DFT results

[PET-MAD-S 1.6 (machine-learned potential)] Ba2Cd2Au4ZnHg (C222, #21): formation energy = -0.56 eV/atom
[DFT (LDA)] Cd5S2Se2Te (Imm2, #44): formation energy = -0.54 eV/atom
[DFT-HSE06] Zr2TaAuN (P4/mmm, #123) (remark: doubtful: it includes the strain energy of another functional's geometry): formation energy = -0.88 eV/atom
[DFT (LDA)] MgLaPt2P2 (P-3m1): formation energy = -1.08 eV/atom
[RPA@r2SCAN] BaCa3Se4 (Cmmm, #65): formation energy = -2.27 eV/atom
[DFT-PBEsol] RhIn2 (Cmc21, #36): formation energy = -0.27 eV/atom
[DFT-PBEsol] MgPb2SnTe4 (P2/m, #10): formation energy = -0.45 eV/atom
[DFT-HSE06] BaAl2O4 (C2): formation energy = -3.17 eV/atom; vs expt.: BaAl2O4 (P63): formation enthalpy = -2324 kJ/mol (298 K, Kubaschewski's thermochemical tables)
[MS-PBEl] Nb3PtN (Pmmm, #47) (remark: doubtful: it includes the strain energy of another functional's geometry): formation energy = -0.64 eV/atom
[DFT-PBEsol] In5Al3N8 (Cm, #8): formation energy = -0.48 eV/atom
[DFT-PBEsol] SrCa3Hg8 (Cm, #8): formation energy = -0.55 eV/atom
[DFT-HSE06] SnFe2I6 (C2/m) (remark: doubtful: it includes the strain energy of another functional's geometry): formation energy = -0.67 eV/atom
[DFT-PBEsol] Eu2Cu2SiGe (P-6m2): formation energy = -0.52 eV/atom
[DFT (LDA)] SbAlNP (P2221, #17) (remark: doubtful: it includes the strain energy of another functional's geometry): formation energy = -0.23 eV/atom
[DFT-r2SCAN] Ag4Pd2GaAl (P-6m2, #187): formation energy = -0.20 eV/atom
[r2SCAN+D3(BJ)-ATM] Hg6S2TeSe3 (P1): formation energy = -0.23 eV/atom
[DFT-PBEsol] Sc2CuSi2 (P4/mbm, #127): formation energy = -0.74 eV/atom
[rSCAN] In5AlP2As4 (R3, #146) (remark: doubtful: it includes the strain energy of another functional's geometry): formation energy = -0.41 eV/atom
[MACE-MPA-0 (machine-learned potential)] La2PdCu (P4/mmm): formation energy = -0.45 eV/atom
[DFT (LDA)] Na2HfWO6 (R-3, #148): formation energy = -2.95 eV/atom
[LAK] SrSn3S4 (R-3m, #166): formation energy = -0.88 eV/atom
[DFT-HSE06] tetragonal CsAgCl2: formation energy = -1.36 eV/atom
[r2SCAN+rVV10] Sc3Ru2Pt (P4/mmm, #123): formation energy = -0.90 eV/atom
[PET-OMat-S (machine-learned potential)] ZrPtGe (F-43m, #216): formation energy = -1.01 eV/atom
[DFT-r2SCAN] CdY4Se7 (Cm, #8): formation energy = -1.92 eV/atom
[DFT-PBEsol] AgLaF4 (P4/mmm, #123): formation energy = -3.04 eV/atom
[r2SCAN+rVV10] CaNiGa2 (Cmcm, #63): formation energy = -0.53 eV/atom
[MACE-MPA-0+D3(BJ) (machine-learned potential)] In2Ga2Te5S (Cm): formation energy = -0.30 eV/atom
[DFT-r2SCAN] V2CuRuNi2Ga2 (C222, #21): formation energy = -0.26 eV/atom
[DFT-HSE06] TiAgZn2 (Fm-3m, #225): formation energy = -0.02 eV/atom
[MS2] MgLaCuGa (F-43m): formation energy = -0.32 eV/atom
[MACE-MPA-0+D3(BJ) (machine-learned potential)] Sb2OSe2 (C2/m): formation energy = -0.71 eV/atom